Simulation summary

We ran r²SCAN+U+rVV10 on Fe2CuCl6 (space group Cc) and found that its volume is 23.9 Å³/atom.

We ran HSE06 hybrid DFT on Be5Zn7Si6O24 (space group P1) and found that its volume is 10.8 Å³/atom.

We ran r2SCAN meta-GGA on Ra2Ba3AuSb3 (space group P63/mcm) and found that its volume is 41.0 Å³/atom.

When VCoY2N4 (space group Pmmm) is calculated with r2SCAN meta-GGA, the volume is 11.8 Å³/atom.

When Zr2Ca3O4 (space group P-3m1) is calculated with r2SCAN meta-GGA, the volume is 14.4 Å³/atom.

We ran r2SCAN meta-GGA on LiFe4N4 (space group P21/m) and found that its volume is 10.8 Å³/atom.

When GeO2 (space group I41/amd) is calculated with r2SCAN meta-GGA, the volume is 10.3 Å³/atom. In the lab, GeO2 (P42/mnm) shows a volume of 9.26 Å³/atom (diffraction).

We ran r2SCAN meta-GGA on Ti2GaSiN5 (space group P21/c) and found that its volume is 10.6 Å³/atom.

When CaGePN3 (space group Cmc21) is calculated with r2SCAN meta-GGA, the volume is 14.0 Å³/atom.

We ran r2SCAN meta-GGA on C15 Fe2Pu and found that its volume is 16.1 Å³/atom.

When ThLaC (space group R-3m) is calculated with r²SCAN+rVV10, the volume is 26.1 Å³/atom.

When Cr3CaO4 (space group Pm-3n) is calculated with r²SCAN+U, the volume is 11.4 Å³/atom.